First-principles data

formula	space group	case	measured	functional	remark	result
MgCr2O4	I41/amd	-	ordered moment 1.63 μB (for Cr, neutron powder diffraction); MgCr2O4 (Fd-3m): band gap 3.1 eV (nanostructure)	PBEsol0	-	calculated smallest valence-to-conduction band gap at the same k-point 5.165 eV; max. atomic spin moment ms 2.443 μ_B
ordered Sn₀.₇₅Si₁.₂₅GeC	P3m1	-	-	GGA-PBEsol	-	V/N 18 Å³ per atom
NbSiCSn	R3m	under an applied pressure of 3 GPa	-	GGA-PBE	-	V/N 17 Å³ per atom
GaAl₅P₃As₃	Cm	-	-	HSE06@PBE	-	calculated smallest valence-to-conduction band gap at the same k-point 2.356 eV
3R-WS₂	R3m	-	WS2 (P63/mmc): Young's modulus 302.4 GPa (monolayer)	LDA	-	VRH shear modulus G 54.10 GPa; Hill-averaged Young's modulus 129.8 GPa; single-crystal elastic constant C11 268.4 GPa; single-crystal elastic constant C12 61.77 GPa; single-crystal elastic constant C13 19.86 GPa
ordered Zr₀.₅Ti₀.₅O₂	I4̄m2	+0.8% isotropic strain within the (001) plane	-	PET-OMAD-S (machine-learned potential)	-	strain energy per atom 1.359 meV atom⁻¹; avg. in-plane stress (+ = tension) 2.141 GPa
zinc-blende AgBr	-	(001)-plane biaxial strain: +1.5%, cell clamped out of plane	unstrained AgBr (phase not stated): electron mass 0.2897 m_e (polaron mass, at 5 K or lower, cyclotron resonance)	PBEsol+D3(BJ)	-	me* 0.17 m0
Bi₂SbS₃	P3̄m1	under an applied pressure of 1 GPa	-	LDA	-	V/N 23 Å³ per atom
Sr₂HfRuO₆	C2/m	-	-	r2SCAN+rVV10	-	magnetic moment per atom 0.2 Bohr magnetons per atom
In₂NSb	P4̄m2	-	-	GGA-PBEsol	-	electronic density of states near the Fermi level (within about 0.2 eV) 0.407 states/eV per atom; avg. Fermi velocity vF 5.347 10⁵ m/s; single-crystal elastic constant C11 34.28 GPa; single-crystal elastic constant C12 104.0 GPa; single-crystal elastic constant C13 67.43 GPa; single-crystal elastic constant C33 75.10 GPa
ordered InSe₀.₅S₀.₅	P6̄m2	-	-	LDA	doubtful: the gap is so narrow that the bands may be inverted	hole conductivity effective mass (directional harmonic mean) 0.088 m0
ordered ReSe₀.₇₅Te₁.₂₅	Pm	-	-	rev-vdW-DF2	-	electronic density of states near the Fermi level (within about 0.4 eV) 0.543 states/eV per atom
ScV₃FeO₈	Cmc2₁	-	-	PBE+U	-	formation enthalpy -2.6 eV/atom
ordered Hf₀.₅Zr₀.₅O₂	P4̄m2	strained +4.5% in shear between [001] and [110]	-	GGA-PBEsol	-	calculated smallest valence-to-conduction band gap at the same k-point 4.333 eV
SrCdO2	P4/mmm	-	-	r2SCAN+rVV10	-	V/N 16 Å³ per atom
CuBiH₄	Cmmm	-	-	LDA	-	calculated electronic band gap 0.0 eV